DFT results

- SrAl2TiO6 (space group P-3m1): DFT-PBE density 4.079 g/cm³, mean distance to the nearest neighbour 1.917 Å, lattice constant a 3.421 Å, lattice constant c 11.47 Å, mean distance from the Ti site to its 8 nearest neighbours 2.122 Å
- Lu₂O₃ (lutetium oxide) (space group R-3): CHGNet 0.3.0 (machine-learned potential) volume 14.4 Å³/atom [measured: Lu2O3 (I213): volume = 14.02 Å³/atom (diffraction)]
- KGdIr₂S₆ (space group P4/mmm): PBEsol+U density of states within about 0.2 eV of the Fermi level 0.879 states/eV per atom, spin polarisation near the Fermi level -2.02 %
- CuInCl₄ (space group P2/m), under an applied pressure of 8 GPa: B3LYP computed smallest direct gap 2.686 eV
- Al₄PAs₃ (space group Amm2): PET-MAD-S 1.6 (machine-learned potential) lowest optical phonon at the zone centre (negative if imaginary) 75.37 cm⁻¹
- MgZnO₂ (space group Cm), Cm atomic arrangement with 56% mixed pairs: LAK (remark: doubtful: it includes the strain energy of another functional's geometry) formation energy -2.38 eV/atom
- 2H-copper gallium oxide (space group P6₃/mmc), (0001)-plane biaxial strain: +1.5%: DFT-PBE lattice constant a 3.067 Å, lattice constant c 11.50 Å, density 5.860 g/cm³, mean distance to the nearest neighbour 1.912 Å, shortest distance from O to its first shell of neighbours 1.870 Å, longest distance from O to its first shell of neighbours 2.035 Å [measured: unstrained CuGaO2 (R-3m): density = 6.034 g/cm³ (X-ray)]
- Mg₂Cd₂Se₃Te (space group Pmm2): DFT-PBE (remark: doubtful) static dielectric constant 9.5